TaNb₂Au₆Pb₃ (space group Cmmm) by PET-OMAD-S (machine-learned potential) (remark: without LO-TO splitting) → maximum zone-center phonon frequency (no LO-TO splitting) 189 cm^-1
Sc₆Al₂CN (space group Fm3̄m) by PBEsol → electron-phonon resistivity at 300 K 22 uOhm cm
double perovskite Ba₂YSbO₆ (space group Fm3̄m) by r²SCAN → crystallographic density Dx 6.436 g/cm³, mean nearest-neighbor separation 2.213 Å, cell length a 8.434 Å, average distance from the Y site to its 6 nearest neighbors 2.226 Å; vs expt.: a = 8.403 Å
CuHf₂Sb₃ (space group P4̄m2) by PET-OMAD-S (machine-learned potential) → elastic constant C44 38.08 GPa, Hill-averaged Poisson ratio 0.309, speed of sound (longitudinal, polycrystalline) 3.855 km s⁻¹, polycrystalline transverse sound velocity 2.026 km s⁻¹, Debye temperature (elastic) 244.1 K
Sr₂Ag₃In (space group Cm) by r²SCAN → formation energy -0.3 eV atom⁻¹
YSc₂AlN₄ (space group R3̄m), P = 9 GPa by PET-OMat-S (machine-learned potential) → frequency of the lowest Γ-point optical mode (negative values denote imaginary frequencies) 142.8 cm^-1
SrTe₂ (space group I4/mcm) by r²SCAN → G_VRH 20.85 GPa, polycrystalline Young's modulus (Hill) 52.12 GPa, elastic constant C11 58.87 GPa, elastic constant C12 38.34 GPa, elastic constant C13 17.09 GPa
In₅PAs₄ (space group I4̄m2), +2.4% biaxial strain parallel to (001) by SOGGA11 → volume per atom 29 A^3/atom
TaTiCN (space group Imm2) by r²SCAN → N(E) within ~0.2 eV of EF 0.499 states/eV per atom, average vF 2.272 10⁵ m/s, isotropically averaged Drude plasma energy 2.600 eV, direction-averaged ρλ 20.58 10⁻¹⁶ Ω m²
In₃AlN₄ (space group R3m) by MS-PBEl → volume per atom 15 A^3/atom
ZnN2F2 (space group C2/m), at 2 GPa by rVV10 (remark: doubtful) → c 7.417 Å
MoPt₃ (space group Pmmn), -0.8% biaxial strain parallel to (100) by r²SCAN → volume per atom 15 A^3/atom
YIn₂ScO₆ (space group P1) by optB88-vdW (remark: doubtful: it includes the strain energy of another functional's geometry) → formation energy -2.8 eV atom⁻¹
AlB₂N₃ (space group Cm), -1% biaxial strain parallel to (001) by HSE06+BSE → refractive index at λ = 589 nm from the Bethe–Salpeter equation 2.329
RbNaAg₄Au₂S₄ (space group C2/m) by AM05 (remark: doubtful: it includes the strain energy of another functional's geometry) → formation energy -0.3 eV atom⁻¹
MgCd₃Se₂Te₂ (space group Amm2) by PBEsol → harmonic mean of the directional hole effective masses 0.196 mₑ, G_VRH 14.06 GPa, polycrystalline Young's modulus (Hill) 38.18 GPa, Hill-averaged Poisson ratio 0.358, speed of sound (longitudinal, polycrystalline) 3.479 km s⁻¹, polycrystalline transverse sound velocity 1.638 km s⁻¹
La₄PSbBi₂ (space group P2/m) by HSE06 → volume per atom 34 A^3/atom
ScNaTe₂ (space group P4̄2₁m) by PET-OMAD-S (machine-learned potential) → formation energy -1.0 eV atom⁻¹
ZrAs (space group R3m) by r²SCAN (remark: doubtful) → electron-phonon resistivity at 300 K 54 uOhm cm; vs expt.: ZrAs (P63/mmc): resistivity = 393 μΩ cm (powder, 300 K, four-lead)
Al₇P₃AsSb₃ (space group R3m) by r²SCAN → electron band mass 0.38 mₑ
Cr₃WSb₈ (space group P422), -3.6% equibiaxial strain in (110), other strain components zero by PET-OMat-S (machine-learned potential) (remark: without LO-TO splitting) → maximum zone-center phonon frequency (no LO-TO splitting) 290 cm^-1
BaMg₂N₂ (space group P3̄m1), P = 3 GPa by r²SCAN → frequency of the lowest Γ-point optical mode (negative values denote imaginary frequencies) 85.70 cm^-1, mean phonon thermal conductivity κph at a temperature of 300 K 7.527 W/mK, κL perpendicular to c at 300 K 8.840 W/mK, lattice thermal conductivity in the c direction at 300 K 4.899 W/mK, lattice thermal conductivity (κxx + κyy + κzz)/3 at 300 K with one isotope per element 7.648 W/mK
PtCo3Si4 (space group R3) by PET-OMAD-S (machine-learned potential) → incompressibility 223 GPa
BaMg3O4 (space group Cmmm) by MACE-MPA-0 (machine-learned potential) → volume per atom 13 A^3/atom
MgLaRu₂Ge₂ (space group P4mm) by PBEsol+DMFT → maximum dynamically screened moment of a d shell in the paramagnetic state 0.059 μ_B, maximum short-time (τ = 0) d-shell moment 1.432 μ_B, quasiparticle mass enhancement factor m*/mb 1.067
MoNb₂Ru₃ (space group P4/mmm) by PBEsol → frequency of the lowest Γ-point optical mode (negative values denote imaginary frequencies) 59.75 cm^-1
Cd₄S₃Te (space group Cm) by HSEsol+SOC → incompressibility 57 GPa
Ru2NiAl3 (space group P4/mmm) by HSE06 → formation energy -0.8 eV atom⁻¹
CdZn₃S₄ (space group P4̄m2) by r2SCAN+D4 → calculated minimum direct band gap 2.276 eV; vs expt.: Cd0.25Zn0.75S (alloy, P63mc): band gap = 3.2 eV (film, optical absorption)
Co4NiPd3Si4 (space group I-42m), on the lattice of Pt4NiPd3Si4 by r²SCAN (remark: doubtful) → frequency of the lowest Γ-point optical mode (negative values denote imaginary frequencies) 44.32 cm^-1
FrCs₃Pt₂H₄ (space group Amm2) by PBEsol (remark: doubtful) → harmonic mean of the directional hole effective masses 1.028 mₑ
MgMnNi₄Au₂N₂ (space group I4/mmm), -2% biaxial strain parallel to (100) by r²SCAN (remark: not the ground state) → frequency of the lowest Γ-point optical mode (negative values denote imaginary frequencies) 72.12 cm^-1